First-principles data

Task: estimate the vdW-DF-cx result for TaCrN2 (Imm2) (on the lattice of TaNbN2).
Answer: density of electronic states g(E) within roughly 0.2 eV on either side of the Fermi level 0.556 states/eV per atom, average Fermi velocity 1.934 10⁵ m/s, spin polarization near the Fermi level 74.06 % and largest on-site spin moment 1.096 μ_B

Q: What does PET-OMat-S (machine-learned potential) give for RbFeTe2 (C2/c)?
A: The lowest optical phonon frequency at Γ (imaginary shown as negative) is 33.89 cm-1.

Task: estimate the DFT (LDA) result for ScAlO3 (Cm) (remark: doubtful: it includes the strain energy of another functional's geometry).
Answer: E_f -3.69 eV atom⁻¹

Task: estimate the PET-OMAD-S+D3(BJ) (machine-learned potential) result for ordered InTe0.5Se0.5 (#160).
Answer: cell volume per atom 30.0 Å³/atom

Q: What does MACE-MPA-0 (machine-learned potential) give for FePtNi6 (#25) (remark: without LO-TO splitting)?
A: The top zone-centre optical mode is 263 cm-1.

Q: What does SevenNet-0 (machine-learned potential) give for In3Na5O4 (C2/m)?
A: The cell volume per atom is 18.6 Å³/atom.

Task: estimate the DFT-r2SCAN result for Ba3Zr2S7 (I4/mmm).
Answer: cell volume per atom 26.9 Å³/atom
When Ba3Zr2S7 (I4/mmm) is measured, the volume is 26.55 Å³/atom (295 K, diffraction).

Q: What does SevenNet-0 (machine-learned potential) give for TiRhAl2 (#139) (remark: doubtful; without LO-TO splitting)?
A: The top zone-centre optical mode is 291 cm-1.

Task: estimate the DFT-r2SCAN result for MnFeAu2 (#47) (at the lattice parameters of MnFePt2).
Answer: magnetization M 0.00 Bohr magnetons per atom

Task: estimate the DFT-PBE result for Cr3Ni2Ge (#122).
Answer: unit-cell parameter a 7.569 Å and c lattice constant 10.82 Å

Task: estimate the DFT-PBE result for a sheet of HfSSe.
Answer: E_f -1.47 eV atom⁻¹

Q: What does DFT (LDA) give for Cs2SiF6 (#225) (-2% [111] uniaxial strain)?
A: The strain energy is 0.614 meV per atom and the uniaxial stress (+ tensile, − compressive) is -0.522 GPa.

Q: What does DFT-PBEsol give for SbCrO3 (P4mm) (at 6 GPa) (remark: doubtful)?
A: The density of electronic states g(E) within roughly 0.2 eV on either side of the Fermi level is 0.122 states/eV per atom and the spin polarization near the Fermi level is 81.13 %.

Q: What does optB88-vdW give for AlB2-type NbB2 (#191)?
A: The density of electronic states g(E) within roughly 0.2 eV on either side of the Fermi level is 0.348 states/eV per atom, the average Fermi velocity is 8.030 10⁵ m/s, the direction-averaged Drude plasma frequency is 8.375 eV, the in-plane Drude plasma frequency is 8.279 eV, the intraband plasma frequency ωp (E ∥ c) is 8.564 eV and the directionally averaged resistivity–mean free path product is 6.034 10⁻¹⁶ Ω m².

Task: estimate the DFT (LDA) result for 1T-PdTe2 (under an applied pressure of 2 GPa).
Answer: density of electronic states g(E) within roughly 0.2 eV on either side of the Fermi level 0.486 states/eV per atom and average Fermi velocity 6.659 10⁵ m/s

Q: What does SevenNet-0 (machine-learned potential) give for HgZnS2 (P3m1) (remark: without LO-TO splitting)?
A: The top zone-centre optical mode is 299 cm-1.

Task: estimate the PET-OMAD-S (machine-learned potential) result for ordered W0.75Mo0.25O3 (#75) ((001) in-plane biaxial strain of -2%) (remark: without LO-TO splitting).
Answer: top zone-centre optical mode 1049 cm-1

Task: estimate the DFT-PBEsol result for CrTaTe4 (#65).
Answer: E_f -0.08 eV atom⁻¹

Q: What does GW (G₀W₀@PBEsol) give for Cu2GaAlO4 (#164)?
A: The calculated E_gap is 2.56 eV.
As measured, CuAl0.5Ga0.5O2 (alloy, R-3m) has a band gap of 2.84 eV (optical absorption).

Q: What does DFT-PBEsol give for CdZn5STe5 (P3m1)?
A: The cell volume per atom is 27.4 Å³/atom.

Task: estimate the SevenNet-l3i5 (machine-learned potential) result for Nb3Ta3PtAl (#146).
Answer: elastic stiffness c44 56.85 GPa, νH 0.387, vL (polycrystal) 4.556 km s⁻¹, transverse acoustic velocity vT in polycrystalline form 1.954 km s⁻¹ and ΘD (elastic) 252.6 K

Q: What does DFT-PBE give for Ti2GaAl (Cmmm) (+1.5% uniaxial strain along [010], other dimensions held)?
A: The calculated E_gap is 0.00 eV.

Task: estimate the PET-OMat-S (machine-learned potential) result for Ca2PbMnO6 (I4/m).
Answer: cell volume per atom 12.5 Å³/atom

Task: estimate the PET-OMat-S (machine-learned potential) result for ordered Ge1.5Si1.5N4 (#5) (+3.6% [100] uniaxial strain).
Answer: strain energy 14.34 meV per atom and uniaxial stress (+ tensile, − compressive) 11.96 GPa

Q: What does DFT-PBEsol give for ordered Ge2.5Si0.5N4 (#82) ((001) in-plane biaxial strain of +2.4%)?
A: The unit-cell parameter a is 6.932 Å, the c lattice constant is 6.536 Å, the mass density is 5.322 g/cm^3, the mean distance to the closest neighbouring atom is 1.816 Å, the shortest bond length from N to its first coordination sphere is 1.764 Å and the longest N–X distance (X = first-shell neighbor) is 1.882 Å.

Q: What does PBE+D3(BJ) give for HfSeTe (#10) (-1.2% [100] uniaxial strain)?
A: The cell volume per atom is 26.4 Å³/atom.

Task: estimate the DFT-PBE result for ScNb2Co5B2 (#65).
Answer: E_f -0.39 eV atom⁻¹

Q: What does SevenNet-l3i5 (machine-learned potential) give for In3N2As (Imm2) (-2% biaxial strain in the (001) plane)?
A: The cell volume per atom is 19.4 Å³/atom.

Q: What does MS2 give for TiHfCN (#123) ((001) in-plane biaxial strain of +2%)?
A: The density of electronic states g(E) within roughly 0.2 eV on either side of the Fermi level is 0.277 states/eV per atom, the average Fermi velocity is 7.090 10⁵ m/s, the strain energy is 17.01 meV per atom and the average in-plane stress (tensile positive) is 12.23 GPa.

Q: What does TPSS give for BiSbO4 (#65) (+2.4% [010] uniaxial strain)?
A: The strain energy is 5.201 meV per atom and the uniaxial stress (+ tensile, − compressive) is 4.766 GPa.

Task: estimate the AM05 result for Mn2SeTe (P-6m2) (remark: doubtful).
Answer: density of electronic states g(E) within roughly 0.2 eV on either side of the Fermi level 0.232 states/eV per atom

Task: estimate the MACE-MPA-0 (machine-learned potential) result for Mg2HgZnO4 (#99).
Answer: E_f -1.75 eV atom⁻¹